{"formula": "GeMg4O8Si", "sg": "No. 82", "xc": "PBE", "volume [Å³/atom]": 12.1}
{"formula": "Nb2O8ScV", "sg": "No. 21", "xc": "r2SCAN", "volume [Å³/atom]": 12.7}
{"formula": "HgCdSe2", "sg": "P3m1", "xc": "PBEsol", "volume [Å³/atom]": 28.5}
{"formula": "Fe3Co4Ni5", "sg": "P2/m", "xc": "MACE-MPA-0 (machine-learned potential)", "volume [Å³/atom]": 11.2}
{"formula": "Ba2TiRuO6", "sg": "P4/mmm", "case": "-3% biaxial strain in the (001) plane", "xc": "PBEsol", "volume [Å³/atom]": 12.1}
{"formula": "paraelectric lithium tantalate", "xc": "PBE", "volume [Å³/atom]": 10.9, "measured": "LiTaO3 (R3c): volume = 10.57 Å³/atom (293 K, diffraction)"}
{"formula": "L12 Cu3Pt", "xc": "EAM (force field)", "volume [Å³/atom]": 11.8}
{"formula": "MoRuV2", "sg": "No. 225", "case": "at 6 GPa", "xc": "r2SCAN", "volume [Å³/atom]": 13.5}
{"formula": "Al2CoMn", "sg": "No. 123", "case": "+2.4% biaxial strain in the (110) plane", "xc": "MACE-MPA-0 (machine-learned potential)", "volume [Å³/atom]": 12.5}
{"formula": "As4Cd3Li4Zn", "sg": "No. 215", "case": "at 4 GPa", "xc": "PBE", "volume [Å³/atom]": 18.9}
{"formula": "antiperovskite BiCa3N", "sg": "No. 221", "xc": "PET-OMAD-S (machine-learned potential)", "volume [Å³/atom]": 22.7, "measured": "volume = 23.36 Å³/atom (diffraction)"}
{"formula": "Ag2PbGeO4", "sg": "P-3m1", "case": "at 4 GPa", "xc": "LDA", "volume [Å³/atom]": 14.0}